{"compound": "GaBSi4Sb2", "space_group": "I-4", "method": "PBEsol", "volume [A^3/atom]": 21.1}
{"compound": "C4H8N2O4", "space_group": "C2/m", "system": "under an applied pressure of 6 GPa", "method": "rVV10", "volume [A^3/atom]": 7.8, "measured": "C4H8N2O4 (C2/m) at ambient pressure: volume 9.35 Å³/atom (diffraction)"}
{"compound": "Sc4Po3Te", "space_group": "Pm-3m", "method": "PET-MAD-S 1.6 (machine-learned potential)", "volume [A^3/atom]": 27.1}
{"compound": "PbZrO3", "space_group": "Amm2", "system": "ε_[001] = +0.75%, uniaxial", "method": "HSE06", "volume [A^3/atom]": 14.6, "measured": "unstrained PbZrO3 (Amm2): volume 14.36 Å³/atom (diffraction)"}
{"compound": "Ba2SrMnO6", "space_group": "Fm-3m", "method": "CHGNet 0.3.0 (machine-learned potential)", "volume [A^3/atom]": 16.0}
{"compound": "LaAgIn5", "space_group": "P4/mmm", "method": "HSE06", "volume [A^3/atom]": 26.0}
{"compound": "Ge3SeTe2", "space_group": "I4/mmm", "method": "r2SCAN", "volume [A^3/atom]": 25.2}
{"compound": "ordered Cd0.25Hg0.75S", "space_group": "Fmm2", "method": "PBEsol", "volume [A^3/atom]": 25.3}
{"compound": "ordered Hf0.75Zr0.25PdGe", "space_group": "Pm", "method": "r2SCAN", "volume [A^3/atom]": 16.9}
{"compound": "Sc6Cu2ZnAg3", "space_group": "I4mm", "method": "r2SCAN", "volume [A^3/atom]": 18.7}
{"compound": "ordered Sn0.5Ge0.5Se0.25S0.25Te0.5", "space_group": "Pm", "system": "under an applied pressure of 1 GPa", "method": "r2SCAN", "volume [A^3/atom]": 26.8}
{"compound": "BiGaWO6", "space_group": "P312", "method": "HSE06", "volume [A^3/atom]": 12.7}
{"compound": "Mn2Ni4PtPd", "space_group": "Pmmm", "system": "(001) plane strained biaxially by +0.75%", "method": "PBEsol", "volume [A^3/atom]": 12.1}
{"compound": "Fe3CoPt2", "space_group": "P2/m", "system": "(010) plane strained biaxially by -1.2%", "method": "EAM (force field)", "volume [A^3/atom]": 12.1}
{"compound": "ordered In0.4Ga0.6N", "space_group": "R3m", "method": "PET-MAD-S 1.6 (machine-learned potential)", "volume [A^3/atom]": 13.0}
{"compound": "Hf5Al2N3", "space_group": "R-3m", "method": "PBEsol", "volume [A^3/atom]": 14.6}